DFT results

[r2SCAN] ZnS in P3m1, ε_[11̄00] = +1.6%, uniaxial: atomic volume = 19.7 Å^3/atom [experiment: unstrained ZnS (16-layer polytype, P63mc): volume = 19.78 Å³/atom (diffraction)]
[WC] CaCu3Zn2 in Cmmm, -3% biaxial strain in the (010) plane: atomic volume = 14.9 Å^3/atom
[PBE] ordered Sn₀.₁₂₅Si₀.₃₇₅Ge₀.₅ in P4̄3m, (001) in-plane biaxial strain of +2%: atomic volume = 24.5 Å^3/atom
[SevenNet-l3i5+D3(BJ) (machine-learned potential)] PbSiP₂ in P3m1: atomic volume = 24.7 Å^3/atom
[PBEsol] NbTiMoN3 in Amm2, -1.6% biaxial strain in the (001) plane: atomic volume = 9.7 Å^3/atom
[PBE] Zn₂CrTi₃C in Fd3̄m: atomic volume = 13.9 Å^3/atom
[PET-MAD-S 1.6 (machine-learned potential)] Sn₃S₂Se in P3̄m1: atomic volume = 25.6 Å^3/atom
[LDA] Al: atomic volume = 15.6 Å^3/atom [experiment: volume = 16.60 Å³/atom (diffraction)]